First-principles data

Crystal; Symmetry; Case; Method; Remark; Average volume per atom [A^3/atom]; experiment
Cs2HgSe2; C2/m; -; DFT (r2SCAN); -; 44.3; Cs2HgSe2 (Pbam): volume 39.83 Å³/atom (100 K, diffraction)
Cr3Ge2Mo3; R32; -; DFT-PBEsol; -; 13.3; -
Y4PdCu2Zn; R-3m; -; DFT-PBEsol; -; 20.7; -
Cs4SSeTe4Tl4; P-1; (001)-plane biaxial strain: -2.25%; DFT-PBEsol; -; 40.2; -
GaLuO3; R3m; -; DFT (r2SCAN); -; 12.8; -
MnRh2Se6; C2/m; -; DFT-PBEsol; -; 18.3; -
CoPd4RuSi3; Amm2; -; N12; -; 13.4; -
Co2Nb; P63/mmc; (10-10)-plane biaxial strain: -4.5%; DFT-PBEsol; -; 11.6; unstrained Co2Nb (Fd-3m): volume 12.95 Å³/atom (diffraction)
BaSr5ZrO8; Immm; -; DFT (r2SCAN); -; 18.1; -
Bi2O2Te; I4/mmm; -; DFT-PBEsol; -; 19.9; -
CdMn3Se2Te2; R3m; pressure: 2 GPa; hybrid DFT (HSE06); not the ground state; 29.0; -
Al5RhTi2; C2/m; -; hybrid DFT (HSE06); -; 15.4; -
V4W; R-3m; -; DFT-PBEsol; -; 13.6; -
stannite Cu2HgSnSe4; I-42m; -2% biaxial strain in the (001) plane; PET-OMat-S (machine-learned potential); -; 25.1; unstrained Cu2HgSnSe4 (I-42m): volume 24.25 Å³/atom (diffraction)
CoNi3Pt4; I4/mmm; pressure: 4.5 GPa; TPSS; -; 12.9; -
Br3I3In2; P-6; pressure: 3 GPa; DFT (LDA); -; 29.3; -
C10H4Br4N2; Cc; pressure: 4 GPa; rVV10; -; 12.6; C10H4Br4N2 (Cc) at ambient pressure: volume 15.21 Å³/atom (110 K, diffraction)
Co2FeNi2Pt; Amm2; Amm2 site ordering, fraction of unlike pairs = 57%; DFT (r2SCAN); -; 11.7; -
AgF7In2; R-3m; -2.25% uniaxial strain parallel to [0001]; hybrid DFT (HSE06); -; 13.4; -
CsVN2; Fd-3m; +1% uniaxial strain along [110]; DFT (r2SCAN); -; 18.1; -
ZnV2O4; I41/amd; +2% biaxial strain in the (001) plane; SevenNet-l3i5 (machine-learned potential); -; 11.3; unstrained ZnV2O4 (Fd-3m): volume 10.62 Å³/atom (diffraction)
CCoY; P42/mmc; -; PET-OMat-S (machine-learned potential); -; 15.1; -
Yb2AgAuIn4; Amm2; +1.5% uniaxial strain along [010]; DFT-PBEsol; -; 22.8; -
RuCo2NiAl4; P4/mmm; +2.4% biaxial strain in the (100) plane; SevenNet-0 (machine-learned potential); -; 12.5; -
C4H16Cl6N2Pt; Immm; -; rVV10; -; 13.2; -
Co3Hf2Si4; P-3m1; -; AM05; -; 14.7; -
Cd3Hg3SSe5; P3m1; -; hybrid DFT (HSE06); -; 28.7; -
Cl6InNa3; R3; -; DFT (r2SCAN); -; 24.9; -
wurtzite CGe; -; -; PET-MAD-S 1.6 (machine-learned potential); -; 11.9; -
Cr2GaN MAX phase; -; -; MACE-MPA-0 (machine-learned potential); -; 11.0; -
HfSnTe4; P-3m1; pressure: 8 GPa; rev-vdW-DF2; -; 26.4; -
MnPt5Zn4; P4/mmm; -; hybrid DFT (HSE06); -; 14.5; -